Simulation summary

| crystal | space group | case | expt. | method | remark | result |
|---|---|---|---|---|---|---|
| chalcopyrite LiAlTe2 | - | - | - | a calculation of effective masses (r2SCAN on HSE06's structure, without spin-orbit coupling) | - | hole mass in the lightest direction 0.62 mₑ; hole mass in the heaviest direction 0.85 mₑ; holes' distance to the next band at their edge 0.18 eV; electrons' least distance to the next band, among the states near their edge 0.13 eV; least vertical distance from the holes' band to the next, near its edge, in r2SCAN 0.10 eV |
| Cs1 Mo1 O6 V1 | Ima2 | - | - | r²SCAN | - | electronic permittivity 5.07; lowest optical vibration -173 cm⁻¹; highest vibration at Γ, with the longitudinal shift 957 cm⁻¹; largest principal refractive index 2.41; largest principal Born charge of V 6.86 e |
| Cu1 Pb1 Se3 Y1 | Cmcm | - | - | r²SCAN | - | hole mass in the heaviest direction 1.89 mₑ; holes' distance to the next band at their edge 0.20 eV; electrons' least distance to the next band, among the states near their edge 0.19 eV; holes' least distance to the next band, among the states near their edge 0.01 eV; distance from the electrons' edge to the other spin's 0.00 eV; distance from the holes' edge to the other spin's 0.00 eV |
| fluorite-type LaH2 | Fm-3m | - | volume = 15.09 Å³/atom (diffraction) | r2SCAN+rVV10 | - | volume 15 Å³/atom |
| orthorhombic SrSnO3 | Pnma | - | - | r2SCAN+rVV10 | - | net moment 0.0 μB/atom |
| Mg1 O2 Zn1 | I41/amd | temperature: 300, bands: hse06, carriers: holes, doping: 19 | - | AMSET (r2SCAN's bands fitted to HSE06's, with spin-orbit coupling) | - | mobility of holes at 300 K by AMSET 45 cm²/(V s); mobility of holes at 300 K by AMSET along the second-best axis 67 cm²/(V s); share of polar phonons in the pure crystal's scattering of holes at 300 K 95 %; rate at which polar phonons scatter holes in the pure crystal at 300 K 40.2 per ps; mobility with 10¹⁹ holes per cm³ at 300 K by AMSET 44 cm²/(V s); conductivity with 10¹⁹ holes per cm³ at 300 K by AMSET 70 S/cm |
| H1 Li1 | P63/mmc | - | H1 Li1 (Fm-3m): volume = 8.16 Å³/atom (diffraction) | r2SCAN+D4 | - | volume 9 Å³/atom |
| Nb1 O3 Tl1 | Pm-3m | - | - | r²SCAN | - | energy of formation -2.2 eV/atom |
| F6 Ge1 Hg3 S2 | P-3m1 | - | - | r2SCAN+D4 | - | energy of formation -1.7 eV/atom |
| As1 Br4 S1 Zr4 | P-3m1 | - | - | vdW-DF3-opt2 | - | energy of formation -1.4 eV/atom |
| α-LiAlO2 | R-3m | - | LiAlO2 (phase not stated): linear thermal expansion coefficient = 12.4 10⁻⁶/K (298 to 1273 K) | PBEsol, quasi-harmonic to first order | - | mean linear thermal expansion at 300 K by PBEsol 13.1 10⁻⁶/K; mean linear thermal expansion from 300 to 1000 K by PBEsol 16.1 10⁻⁶/K; mean Grüneisen parameter at 300 K by PBEsol 1.49; thermal pressure coefficient at 300 K by PBEsol 5.28 MPa/K |
| La1 O6 Ra2 Ta1 | C2/m | - | - | r²SCAN | - | net moment 0.0 μB/atom |
| Ir1 Li1 O3 | R3c | - | - | GGA-PBEsol | - | density 8.57 g/cm³; states at Fermi level 0.58 per eV per atom |
| F1 S1 Zr1 | Pmmn | - | - | r2SCAN+rVV10 | - | energy of formation -2.6 eV/atom |
| H3 V2 Zr1 | R-3m | - | - | r²SCAN | the magnetic order is undecided | largest atomic moment 1.25 μB; magnetisation 0.00 T; size of the spin polarisation at Fermi level 0.0 %; lead of parallel spins over the best other order -1 meV per magnetic atom |
| In3AlAs2Te3 | Cm | - | - | HSE | - | volume 32 Å³/atom |
| Pt1 Sb2 Zr6 | P-62m | - | - | r²SCAN | - | volume 22 Å³/atom |
| As4 S3 Te3 | Pc | - | - | r2SCAN+rVV10 | - | energy of formation -0.1 eV/atom |
| Sb2 Sn2 Te5 | R-3m | - | - | r2SCAN+rVV10 with independent particles and r2SCAN+rVV10's gap | - | electronic permittivity by independent particles 41.63; spread of the onset of absorption between polarisations 0.11 eV |
| Ba1 Ca3 Cl6 O1 | P63mc | - | - | r2SCAN+rVV10 | - | shear modulus 18.7 GPa; Young's modulus 49.2 GPa |
| Bi1 Na1 O2 | C2/c | - | - | GGA-PBE | - | net moment 0.0 μB/atom |
| In2 S1 Te2 | Cc | - | - | r2SCAN+rVV10 | - | density-of-states mass of the electrons 0.18 mₑ; electron mass in the lightest direction 0.18 mₑ; electron mass in the heaviest direction 0.20 mₑ; electrons' distance to the next band at their edge 0.19 eV; density-of-states mass of the holes 1.10 mₑ; hole mass in the lightest direction 0.33 mₑ |
| As1 Cu1 Hf1 Si1 | P4/nmm | - | - | r2SCAN, from the Fermi surface | - | mean plasma frequency 3.56 eV |
| Au2 Cs2 Hg1 | Cm | - | - | r2SCAN with spin-orbit coupling | - | band gap with spin-orbit coupling in r2SCAN 0.32 eV |
| Al2 As2 Cs2 O7 | P-3m1 | - | - | HSE | - | calculated band gap 5.5 eV |
| Ag1 Ba1 Li1 Se2 | P3m1 | - | - | r2SCAN+rVV10 | - | net moment 0.0 μB/atom |
| CsAu | P63/mmc | - | CsAu (Pm-3m): optical gap = 2.5 eV (strong excitonic absorption threshold, weaker absorption at lower energies, optical absorption) | r²SCAN | - | calculated band gap 0.0 eV |
| full-Heusler YPd2Bi | - | - | - | GGA-PBE | - | energy of formation -0.7 eV/atom |
| Cd2 Pd1 Pr1 Zn2 | Amm2 | - | - | a learned potential, quasi-harmonic to first order, on a structure that the potential relaxed and DFT didn't | - | mean linear thermal expansion at 300 K by a learned potential 16.4 10⁻⁶/K; mean Grüneisen parameter at 300 K by a learned potential 2.04; thermal pressure coefficient at 300 K by a learned potential 4.18 MPa/K; thermal expansion along a at 300 K by a learned potential 10.9 10⁻⁶/K; thermal expansion along b at 300 K by a learned potential 20.9 10⁻⁶/K; thermal expansion along c at 300 K by a learned potential 17.3 10⁻⁶/K |
| YNi2ScO6 | R3 | - | - | r2SCAN+U | - | energy of formation -2.4 eV/atom |
| F7 K2 Rb1 | C2/m | - | - | r2SCAN+rVV10 | - | net moment 0.0 μB/atom |
| K1 S8 Ti4 | I4/m | - | - | r2SCAN+rVV10, from the Fermi surface | - | mean plasma frequency 1.74 eV |